Computed values

compound; space group; system; theory; remark; result; experimental value
KCa2O6I; R3, no. 146; -; HSE06 hybrid DFT; -; "calculated widest gap near the Fermi level 4.625 eV; calculated gap between filled and empty levels 4.625 eV"; -
CaV2O5; Pmmn; Fe substituting for V, 1 in 8; HSE06 hybrid DFT; "not the ground state; doubtful"; calculated widest gap near the Fermi level 1.742 eV; -
SnGe5Si8; Imm2; C substituting for Ge (site 3 of 5), 1 in 10; HSE06 hybrid DFT; -; "calculated widest gap near the Fermi level 0.779 eV; calculated gap between filled and empty levels 0.779 eV"; -
Ag2ZnSnS4; I-42m; Pd substituting for Ag, 1 in 8; DD-RSH-CAM; -; "calculated widest gap near the Fermi level 0.573 eV; calculated gap between filled and empty levels 0.000 eV; net spin moment of the cell 1 μB; largest spin moment on one atom 0.541 μB"; -
wolframite-type MgMoO4; P2/c; Te substituting for Mo, 12.5% Te; PBE0+SOC; -; "calculated widest gap near the Fermi level 4.891 eV; calculated gap between filled and empty levels 4.891 eV"; undoped MgMoO4 (C2/m): band gap 4.97 eV (single crystal, optical absorption edge)
BaZrO3; I4/mcm, no. 140; -; WC; -; "calculated widest gap near the Fermi level 3.050 eV; calculated gap between filled and empty levels 3.050 eV"; BaZrO3 (Pm-3m): band gap 4.97 eV (powder, 295 K, diffuse reflectance)
WMoS3Te; Pm, no. 6; -; HSE06+D3(BJ); -; "calculated widest gap near the Fermi level 1.095 eV; calculated gap between filled and empty levels 1.095 eV"; -
Ga6Se5S; -; ultrathin sheet; PBEsol+D3(BJ); -; "calculated widest gap near the Fermi level 2.064 eV; calculated gap between filled and empty levels 2.064 eV"; -